Computed values

Calculations on a (010)-oriented ordered In<sub>0.25</sub>Al<sub>0.75</sub>As surface in #8 (slab thickness = 6.1 Å) with HSE06@PBE yield a theoretical bandgap of 0.9 eV.

With DFT-PBE, we obtain for Li on the Ni site in Heusler Ni<sub>2</sub>MnSb in #225 (25% Li substitution) a density of states N(E) averaged over approximately E<sub>F</sub> ± 0.4 eV of 0.453 states/eV per atom, a spin polarization around the Fermi energy of -10.55 %, a net spin magnetisation per cell of 8.401 Bohr magnetons and a largest atomic spin magnetic moment of 3.691 Bohr magnetons.

Calculations on Ag3AsS4 in Pmn21 with DFT-PBEsol yield a ΔH<sub>f</sub> of -0.1 eV/atom.

With DFT-PBE, we obtain for Ag<sub>2</sub>CdSn intermetallic in #11 a density of states N(E) averaged over approximately E<sub>F</sub> ± 0.2 eV of 0.349 states/eV per atom.

With DFT-PBE, we obtain for ordered InP<sub>0.5</sub>Sb<sub>0.5</sub> in #156 (remark: doubtful) an elastic tensor component C<sub>44</sub> of 19.00 GPa, a polycrystalline Poisson's ratio ν (Hill average) of 0.283, an empirical Vickers hardness estimate of 3.389 GPa, a polycrystalline longitudinal sound velocity of 3.821 km/s, a S-wave velocity of the polycrystalline material of 2.100 km/s and an elastic Debye temperature θ<sub>D</sub> of 221.4 K.

With SevenNet-0 (machine-learned potential), we obtain for Ba1 F7 H1 Pb1 Sr2 in #6 a ΔH<sub>f</sub> of -3.1 eV/atom.

Calculations on Cd<sub>9</sub>ZnHg<sub>2</sub>S<sub>12</sub> (cadmium zinc mercury sulfide) in #8 with r²SCAN+D4 yield a hole eff. mass (directional harmonic avg.) of 0.357 m_e.

Calculations on B27 titanium monosilicide with DFT (r2SCAN) yield a unit-cell parameter a of 6.509 Å, a unit cell dimension b of 3.634 Å and a c of 4.991 Å. Experiment gives TiSi (Pnma) a = 6.55, b = 3.64, c = 4.99 Å (published cell of synthetic TiSi, on the paper's own axes).

Calculations on Pb on the Ge site (site 1 of 3) in ordered Sn<sub>0.5</sub>Ge<sub>0.5</sub> in #156 (1 of 12 replaced) with LDA+SOC yield a density of states N(E) averaged over approximately E<sub>F</sub> ± 0.4 eV of 0.166 states/eV per atom.

Calculations on the neutral Mo vacancy in Mo1 O5 P1 in #85 (28-atom host supercell) with DFT (r2SCAN) (remark: doubtful) yield a largest atomic spin magnetic moment of 1.520 Bohr magnetons.

Calculations on the (0001) surface of W4Re in R-3m (4.5 Å film) with DFT-PBE (remark: doubtful: it includes the strain energy of another functional's geometry) yield a γ<sub>surf</sub> of 3.6 J m⁻².

Calculations on a 2D slab of ordered Al<sub>0.25</sub>In<sub>0.5</sub>Ga<sub>0.25</sub>Se with DFT-PBE yield a mean nearest-neighbour distance of 2.522 Å, a vertical distance between the top and bottom atoms of 5.167 Å, a unit-cell parameter a of 7.847 Å, a unit cell dimension b of 13.58 Å, an average distance between In and its 4 nearest neighbours of 2.679 Å and an average distance between Al and its 4 nearest neighbours of 2.512 Å.

With DFT-PBE, we obtain for C49 zirconium disilicide a density of states N(E) averaged over approximately E<sub>F</sub> ± 0.2 eV of 0.238 states/eV per atom.

With WC, we obtain for a 2D slab of 1T-hafnium diselenide in #164 (4-layer) an EA of 5.2 eV.

Calculations on TlInPb<sub>2</sub>I<sub>6</sub> (thallium indium lead iodide) in #38 with PET-OMAD-S (machine-learned potential) yield an atomic volume of 39 Å³ per atom.

With PBE+D3(BJ), we obtain for a 2D slab of ordered W<sub>0.5</sub>Mo<sub>0.5</sub>Se<sub>1.5</sub>Te<sub>0.5</sub> in #31 (2-layer) (remark: doubtful) an IP of 5.3 eV.

Calculations on neutral antisite Sn on the Pt sublattice in SnPt<sub>2</sub>Se<sub>6</sub> (tin platinum selenide) in #164 (36 atoms per supercell, pure elements as reference) with PET-OMat-S (machine-learned potential) (remark: doubtful: it includes the strain energy of another functional's geometry) yield a formation enthalpy of 0.3 eV.

Calculations on O on the N site in As2 In3 N1 in #156 (1 of 4 replaced) with revTPSS yield a density of states N(E) averaged over approximately E<sub>F</sub> ± 0.4 eV of 0.122 states/eV per atom.

With DFT-PBE, we obtain for a (11-20)-oriented ordered In<sub>0.8</sub>Al<sub>0.2</sub>P<sub>0.6</sub>As<sub>0.4</sub> surface in #160 (slab thickness = 8.4 Å) a mean nearest-neighbour distance of 2.518 Å, a vertical distance between the film's topmost and bottommost nuclei of 7.240 Å and a closest atom–atom distance of 2.335 Å.

With DFT (LDA), we obtain for the (11-20) surface plane of CaAlAs (calcium aluminum arsenide) in #156 (slab thickness = 9.9 Å) a theoretical bandgap of 0.3 eV.

Calculations on Nb on the Zr site (site 2 of 2) in ordered Hf<sub>0.5</sub>Zr<sub>0.5</sub>H<sub>2</sub> in #74 (1 of 4 replaced) with r²SCAN+rVV10 yield a density of states N(E) averaged over approximately E<sub>F</sub> ± 0.4 eV of 0.263 states/eV per atom.

With HSE06@PBE, we obtain for a (10-10)-oriented 4H-silicon carbide surface in #186 (5.3 Å layer with hydrogen surface passivation) an IP of 5.7 eV.

With DFT-PBE, we obtain for CaSnO<sub>3</sub> (calcium stannate) in #62 a unit-cell parameter a of 5.755 Å, a unit cell dimension b of 7.997 Å, a c of 5.577 Å, a theoretical density of 5.351 g/cc, a mean nearest-neighbour distance of 2.144 Å and a closest atom–atom distance of 2.095 Å. As measured, CaSnO3 (Pnma) has a = 3.93 Å (E2_1 (perovskite type), on the paper's own axes) and a density of 5.572 g/cm³ (perovskite type, X-ray cell volume).

With MACE-MPA-0 (machine-learned potential), we obtain for Pd<sub>6</sub>InPb intermetallic in #123 a mixing enthalpy with respect to Pm-3m Pd<sub>3</sub>In and Pm-3m Pd<sub>3</sub>Pb of -5.706 meV/atom.